{"compound": "GaAlNP", "space_group": "R3m", "system": "Si substituting for Al, 1 in 7", "method": "DFT-PBEsol", "substitution energy [eV]": 1.97}
{"compound": "ordered W0.5Mo0.5Te2", "space_group": "C2/m, #12", "method": "PET-OMat-S+D3(BJ) (machine-learned potential)", "volume [Å³ per atom]": 24.3}
{"compound": "Nb3CN2(100) surface", "space_group": "C2/m, #12", "system": "9.4 Å thick film", "method": "DFT-PBEsol", "surface energy [J/m²]": 3.05}
{"compound": "NaCrSe2(11-20) surface", "space_group": "R-3m, #166", "system": "3.7 Å thick film", "method": "DFT-PBEsol", "surface energy [J/m²]": 0.52}
{"compound": "ordered W0.5Mo0.5S0.25Se1.75", "space_group": "Cm, #8", "system": "P substitutional on Se (P_Se) (site 7 of 7), 1 of 14 replaced", "method": "r²SCAN+rVV10", "remark": "doubtful: it includes the strain energy of another functional's geometry", "substitution energy [eV]": 1.35}
{"compound": "C40 vanadium disilicide(0001) surface", "space_group": "P6_422, #181", "system": "6.3 Å thick film", "method": "DFT-r2SCAN", "density of states within about 0.2 eV of the Fermi level [states/eV per atom]": 0.348, "spin polarisation near the Fermi level [%]": -15.76, "largest spin moment on one atom [μB]": 1.340}
{"compound": "ordered PdTe0.25Se0.75S", "space_group": "P1, #1", "method": "DFT-PBEsol", "density [g/cm³]": 6.125, "mean distance to the nearest neighbour [Å]": 2.303, "lattice constant a [Å]": 5.642, "lattice constant b [Å]": 5.758, "lattice constant c [Å]": 7.667, "mean distance from Se to its 3 nearest neighbours [Å]": 2.383}
{"compound": "TaWSe2Te2", "space_group": "P3m1, #156", "system": "neutral Ta interstitial (Ta_i), 24-atom supercell", "method": "SCAN", "remark": "doubtful: the cells may differ in a second way, such as a distortion that only some of them made, so their differences needn't come from the stated change", "density of states within about 0.4 eV of the Fermi level [states/eV per atom]": 0.422}
{"compound": "GaBN2(11-20) surface", "space_group": "P3m1, #156", "system": "8.6 Å thick film", "method": "PET-OMat-S (machine-learned potential)", "surface energy [J/m²]": 0.40}
{"compound": "Li4SrPb3N4", "space_group": "I-42m, #121", "method": "DFT-PBE", "volume [Å³ per atom]": 17.6}
{"compound": "ordered Sn0.4Si0.6", "space_group": "Cm, #8", "system": "neutral interstitial O atom (O_i), 30-atom supercell", "method": "DFT-PBEsol", "largest shift of a host atom [Å]": 1.803}
{"compound": "V3Al", "space_group": "Pm-3n", "system": "Pb substituting for Al, 1 in 8", "method": "DFT-PBEsol", "lattice constant a [Å]": 4.782, "mean distance from the doped site to its 12 nearest neighbours [Å]": 2.786, "change in volume per atom [%]": 1.804}
{"compound": "Pt3NiSi4(010) surface", "space_group": "P2_1/m, #11", "system": "7.1 Å thick film", "method": "DFT-PBEsol", "density of states within about 0.2 eV of the Fermi level [states/eV per atom]": 0.369}
{"compound": "K3TaSb2O9", "space_group": "Cmmm", "method": "DFT-PBEsol", "density [g/cm³]": 6.018, "mean distance to the nearest neighbour [Å]": 2.151, "lattice constant a [Å]": 5.624, "lattice constant b [Å]": 16.87, "lattice constant c [Å]": 3.988, "mean distance from Sb to its 6 nearest neighbours [Å]": 1.992}
{"compound": "L12 FeCu3", "space_group": "Pm-3m", "method": "DFT-PBE", "remark": "not the ground state", "largest spin moment on one atom [μB]": 2.549}
{"compound": "GeSi2N4", "space_group": "Cc, #9", "system": "Al substitutional on Si (Al_Si) (site 2 of 2), 1 of 8 replaced", "method": "DFT-PBEsol", "lattice constant a [Å]": 6.553, "lattice constant b [Å]": 9.388, "lattice constant c [Å]": 5.711, "mean distance from the doped site to its 4 nearest neighbours [Å]": 1.879, "change in volume per atom [%]": 1.485}
{"compound": "Hf2CN", "space_group": "P4/mmm, #123", "method": "WC", "remark": "doubtful: it includes the strain energy of another functional's geometry", "energy of mixing from HfN and HfC in the Fm-3m structure [meV/atom]": -63.19}
{"compound": "TiVSi4(001) surface", "space_group": "P2/c, #13", "system": "5.8 Å thick film", "method": "MS2", "density of states within about 0.2 eV of the Fermi level [states/eV per atom]": 0.552}
{"compound": "ordered Ta0.5Nb0.5As0.5P0.5", "space_group": "Imm2, #44", "system": "Sb substitutional on As (Sb_As), 1 of 9 replaced", "method": "DFT-r2SCAN", "remark": "doubtful: it includes the strain energy of another functional's geometry", "substitution energy [eV]": 1.77}
{"compound": "PbSi4Ge5(100) surface", "space_group": "I-4m2, #119", "system": "4.1 Å thick film", "method": "PET-OMat-S (machine-learned potential)", "surface energy [J/m²]": 0.66}
{"compound": "tungstenite (tungsten disulphide)", "space_group": "P6_3/mmc, #194", "system": "two-dimensional (2D) nanosheet, 1L nanosheet", "lab value": "WS2 (P63/mmc): smallest direct gap = 1.97 eV (roughly, as the A exciton's energy, at an unstated temperature, by spectroscopic ellipsometry, on exfoliated multilayer flakes)", "method": "BLYP", "calculated smallest direct gap [eV]": 1.901}
{"compound": "Mg4TeSe3", "space_group": "P-43m", "method": "r²SCAN+D3(BJ)", "remark": "doubtful: it includes the strain energy of another functional's geometry", "energy of mixing from MgTe and MgSe in the F-43m structure [meV/atom]": 16.80}
{"compound": "Pt3S2Se4", "space_group": "C2/m, #12", "method": "rev-vdW-DF2", "density of states within about 0.2 eV of the Fermi level [states/eV per atom]": 0.163}
{"compound": "TaNbO5", "space_group": "Pmc2_1, #26", "method": "DFT-r2SCAN", "electron effective mass [electron masses]": 0.78}